| compound | space group | case | lab value | functional | remark | result |
|---|---|---|---|---|---|---|
| zinc telluride | - | Mn on the Zn site (Mn(Zn)), 1 in every 16 substituted | undoped ZnTe (F-43m): band gap = 2.26 eV | OFR2 | - | calculated maximum bandgap in the neighbourhood of the Fermi energy 1.327 eV; calculated electronic gap between occupied and empty levels 1.327 eV |
| Ca2YGa6 | P6/mmm | (10-10) surface, 19.0 Å film | - | HSE12s | - | work function φ 4.2 eV |
| Ta3VN4 | P-6m2 | - | - | SevenNet-0+D3(BJ) (machine-learned potential) | - | elastic stiffness constant C44 82.65 GPa; ν_H 0.329; aggregate compressional wave velocity V_P 6.162 km s⁻¹; transverse elastic wave velocity in the polycrystal 3.108 km s⁻¹; Θ_D (elastic) 476.1 K |
| Y5ZrN6 | C2/m | - | - | rVV10 | - | electronic density of states near the Fermi level (within about 0.4 eV) 0.133 states/eV per atom |
| Ca2Pt4Sn3Zn | No. 115 | neutral Ca monovacancy (V(Ca)), supercell of 30 atoms | - | DFT (r2SCAN) | - | average nearest-neighbor outward relaxation at the defect site -0.009 angstrom; max. displacement of host atoms 0.170 angstrom |
| BiMg3Y4 | No. 166 | (10-10) facet, film thickness 7.7 Å | - | DFT (r2SCAN) | - | electronic density of states near the Fermi level (within about 0.2 eV) 1.056 states/eV per atom |
| CoSi2Zr2 | No. 12 | (0 1 0) facet, film thickness 3.8 Å | - | hybrid DFT (HSE06) | - | work function φ 4.2 eV |
| HfPd4Pt3 | No. 71 | (0 1 0) facet, film thickness 9.9 Å | - | DFT (r2SCAN) | - | electronic density of states near the Fermi level (within about 0.2 eV) 0.758 states/eV per atom |
| HfIr5Ta4 | No. 123 | - | - | PET-OMat-S (machine-learned potential) | - | elastic stiffness constant C44 93.88 GPa; ν_H 0.345; aggregate compressional wave velocity V_P 4.384 km s⁻¹; transverse elastic wave velocity in the polycrystal 2.131 km s⁻¹; Θ_D (elastic) 280.7 K |
| Ta3Rh | Pm-3n | neutral Rh vacancy, 32-atom cell, Rh-rich | - | DFT (PBEsol) | - | ΔE_f 5.2 eV |
| thallium monofluoride | No. 59 | (0 1 0) facet, film thickness 13.3 Å | - | hybrid DFT (HSE06) | - | specific surface energy 0.1 J/m² |
| LaPt4Ag | F-43m | Cd substituting for Ag, 1 in 4 | - | hybrid DFT (HSE06) | - | substitution energy E_sub -0.8 eV |
| PbSeSnTe | No. 119 | - | - | DFT (PBEsol) | - | reflectance at 589 nm 69.72 %; n(589 nm) 4.611; n(193 nm) 1.379; extinction coefficient at 193 nm 1.854 |
| β-strontium carbodiimide | - | (10-10) facet, film thickness 5.7 Å | - | HISS | - | electron affinity (EA) 2.7 eV |
| CrO4ScZn | No. 74 | neutral antisite Zn on the Cr sublattice (Zn(Cr)), 28-atom cell, chemical potentials of the pure elements | - | DFT (PBEsol) | - | ΔE_f 1.8 eV |
| β-cadmium(II) oxalate | - | P on the C site (P(C)), 1 in every 8 substituted | - | SCAN+rVV10 | - | net magnetic moment of the simulation cell (spin only) 1 μB; largest local spin magnetic moment μ_spin 0.240 μB |
| CoIr3 | No. 187 | Ni on the Co site (Ni(Co)), 1 in every 9 substituted | - | DFT (PBEsol) | - | substitution energy E_sub 0.2 eV |
| Cd5HgSe3Te3 | No. 156 | S on the Se site (S(Se)) (site 1 of 3), 1 in every 9 substituted | - | vdW-DF | - | calculated electronic gap between occupied and empty levels 0.040 eV |
| zirconium trisulphide | No. 11 | Zn on the S site (Zn(S)) (site 2 of 3), 1 in every 36 substituted | - | HSE06+D3(BJ) | doubtful: the k-mesh, or the interpolation on it, may be too coarse | calculated electronic gap between occupied and empty levels 0.000 eV |
| Hf2N4NbV | No. 8 | - | - | SOGGA | - | volume 11 Å3/atom |
| ordered Cd0.25Hg0.75S0.25Te0.75 | No. 38 | - | - | BEEF-vdW | - | formation enthalpy -0.1 eV atom⁻¹ |
| ordered Cd0.8Hg0.2S0.2Se0.8 | No. 44 | (1 0 0) facet, film thickness 8.6 Å | - | DFT (PBEsol) | - | calculated band-gap energy 1.2 eV |
| La3O6Sc | No. 148 | neutral Sc monovacancy (V(Sc)) (site 1 of 2), supercell of 40 atoms | - | r2SCAN+D3(BJ)-ATM | - | net magnetic moment of the simulation cell (spin only) 3 μB; largest local spin magnetic moment μ_spin 0.253 μB |
| hexagonal LiO | P63/mmc | W substituting for Li (site 2 of 2), 1 in 16 | - | DFT (PBEsol) | - | a 3.007 angstrom; cell length c 8.701 angstrom; mean dopant–neighbour distance over the 6 closest atoms 1.961 angstrom; relative change in mean atomic volume 6.613 % |